Computed values

YPbSnI7 (Cm) / PET-OMAD-S (machine-learned potential) / formation energy -1.06 eV/atom
AlInAu2S2Se2 (P1) / DFT (PBEsol) (remark: without LO-TO splitting) / highest zone-center phonon 409 cm-1
SnAl2Sr3Ge (Imm2) / DFT (r2SCAN) (remark: without LO-TO splitting) / highest zone-center phonon 389 cm-1
CuAuCa4 (I422), (001)-plane biaxial strain: +1% / DFT (LDA) / density of states within about 0.2 eV of the Fermi level 0.752 states/eV per atom
ZnNS3 (C2/m) / optB86b-vdW (remark: doubtful: it includes the strain energy of another functional's geometry) / formation energy 0.01 eV/atom
cubic BiAgCs2Cl6, (001)-plane biaxial strain: -2.4% / DFT (PBEsol) / lowest optical phonon at the zone centre (negative if imaginary) -40.98 cm⁻¹ / mean electronic relative permittivity 4.574 / long-wavelength refractive index (mean over directions) 2.139 / birefringence (extraordinary less ordinary index) -0.082
wurtzite MgTe (P63mc) / BLYP (remark: doubtful: it includes the strain energy of another functional's geometry) / energy relative to the R3m structure 0.41 meV/atom
Sr2Au (Pnnm) / hybrid DFT (HSE06) / volume 42.6 Å³/atom
HfPtSi (F-43m) / PET-OMAD-S (machine-learned potential) / formation energy -1.05 eV/atom
V5Ti (P-3m1) / DFT (r2SCAN) / volume 13.8 Å³/atom
K2TlPBr6 (R-3) / optPBE-vdW / theoretical band gap 1.46 eV
V2Nb3HfN6 (P3m1) / PET-OMAD-S (machine-learned potential) / shear modulus (Hill average) 158.6 GPa / Young's modulus (Hill average) 403.2 GPa / elastic constant C11 509.4 GPa / elastic constant C12 182.6 GPa / elastic constant C13 176.6 GPa / elastic constant C33 551.6 GPa
Pd3Mn (R-3m) / PBEsol+SOC / density of states within about 0.4 eV of the Fermi level 1.007 states/eV per atom / largest spin moment on one atom 3.873 μB / largest orbital moment on one atom, in size 0.007 μB [experimental value: Pd3Mn (tetragonal, I4/mmm): ordered moment 4.1 μB (for Mn, 77 K)]
Ta3B4 (Immm) / AM05 / volume 10.2 Å³/atom [experimental value: volume 10.30 Å³/atom (diffraction)]
InTi2Hf3 (Cmmm), at a pressure of 1.5 GPa / DFT (PBEsol) / density of states within about 0.2 eV of the Fermi level 1.222 states/eV per atom
Al3P2Sb (P-4m2) / DFT (r2SCAN) / volume 23.2 Å³/atom